Calculated properties

Formula  Symmetry  System  Theory  Remark  Result  expt.
rock salt tantalum monocarbide  -  -  PBEsol  -  ΔE_f -0.67 eV/atom  formation enthalpy = -34.2 kcal/mol (NaCl type, 298 K)
bismuth iridium niobium sulfide BiIr2NbS8  Pmn2_1, no. 31  +2% biaxial strain parallel to (001)  PET-MAD-S 1.6+D3(BJ) (machine-learned potential)  -  energy difference ΔE with respect to the unstrained lattice 7.857 meV per atom; average in-plane normal stress (+ tensile, − compressive) 2.997 GPa  -
Ge7Si3  R3m, no. 160  +3% biaxial strain parallel to (0001)  PBEsol  -  V/N 23.1 Å3/atom  -
2H-AgGaO2  P63/mmc  -  PET-OMat-S (machine-learned potential)  without LO-TO splitting  highest optical phonon frequency at Γ 652 1/cm  AgGaO2 (3-layer polytype, R-3m): highest zone-centre phonon = 674 cm⁻¹ (powder, Raman)
D03 Fe3Ga  Fm-3m  no spin  PBEsol  -  a 5.563 Å; crystallographic density D_x 9.154 g/cc; average nearest-neighbor distance 2.409 Å  Fe3Ga (Fm-3m): a = 5.812 Å
manganese zinc tin oxide MnZnSnO4  Pnma, no. 62  -  PBE+U  -  total magnetic moment per atom 0.00 Bohr magnetons per atom  -
intermetallic MnFe4Co3  Cmm2, no. 35  -  MEAM (force field)  -  B_0 191 GPa  -
Hf4CN2  I-4m2, no. 119  uniaxial [110] strain of -2.25%  r2SCAN  -  V/N 13.4 Å3/atom  -
Ti3Nb2N5  R-3m  -2.4% biaxial strain in the (10-10) plane  PBE  -  N(E) within ~0.2 eV of E_F 0.404 states/eV per atom; energy difference ΔE with respect to the unstrained lattice 20.94 meV per atom; average in-plane normal stress (+ tensile, − compressive) -14.00 GPa  -
indium gallium aluminum sulfide In2GaAlS6  P-6m2, no. 187  -  PBE  -  V/N 21.4 Å3/atom  -
barium lanthanum bismuth chloride BaLaBiCl8  C2, no. 5  -  PBEsol0  -  theoretical band-gap energy 5.05 eV  -
intermetallic LaFeNi4  P-6m2, no. 187  +2.25% biaxial strain parallel to (0001)  MACE-MPA-0 (machine-learned potential)  -  energy difference ΔE with respect to the unstrained lattice 8.110 meV per atom; average in-plane normal stress (+ tensile, − compressive) 3.719 GPa  -
potassium molybdenum iodide K3MoI6  Fm-3m, no. 225  -  PW91  -  hole effective mass m_h* harmonically averaged over directions 2.141 m₀; maximum local spin moment 2.330 μ_B  -
GeSiO4  C2, no. 5  -  PBE  -  a 8.983 Å; lattice constant b 5.089 Å; lattice parameter c 8.480 Å; crystallographic density D_x 2.822 g/cc; average nearest-neighbor distance 1.678 Å; conventional unit cell angle β 90.93 deg  -
CoCl2  -  sheet, +1% uniaxial strain in its plane, at right angles to a shortest lattice vector  r2SCAN  -  maximum local spin moment 2.633 μ_B  -
CeMg2Si2-type BaPd2As2  -  -  PBEsol  -  ΔE_f -0.78 eV/atom  -
PbSnSTe  R3m  -0.5% biaxial strain in the (0001) plane  PBEsol  -  energy difference ΔE with respect to the unstrained lattice 0.321 meV per atom; average in-plane normal stress (+ tensile, − compressive) -0.361 GPa  -
monoclinic NaOH  P21/m  -  HSE06@PBE  -  theoretical min. direct gap 4.858 eV  -
In4GaP3As2  R3m, no. 160  -1.2% biaxial strain parallel to (0001)  PBEsol  -  energy difference ΔE with respect to the unstrained lattice 3.256 meV per atom; average in-plane normal stress (+ tensile, − compressive) -1.656 GPa  -
W2Mo2Se3STe4  -  sheet, +0.5% biaxial strain in its plane  PET-OMat-S (machine-learned potential)  -  energy difference ΔE with respect to the unstrained lattice 0.652 meV per atom; mean normal membrane stress (tension positive) 0.614 N/m  -
vanadium rhenium sulfide VReS4  P-3m1, no. 164  +1.5% biaxial strain parallel to (0001)  LDA  -  total magnetic moment per atom 0.00 Bohr magnetons per atom  -
cadmium zinc oxide CdZnO2  P-4m2, no. 115  -1.2% biaxial strain parallel to (001)  PBEsol  -  ε_⊥ (normal to the (001) plane) 1.837 %  -
Ni (nickel)  -  ↑↓↑↓ spin stacking of (001) planes  optB88-vdW  doubtful: it includes the strain energy of another functional's geometry  energy with respect to the ferromagnetically initialized state 52.36 meV per Ni atom  -
Pt3Pd3GeSi2  Amm2, no. 38  -  rSCAN  -  N(E) within ~0.2 eV of E_F 0.199 states/eV per atom  -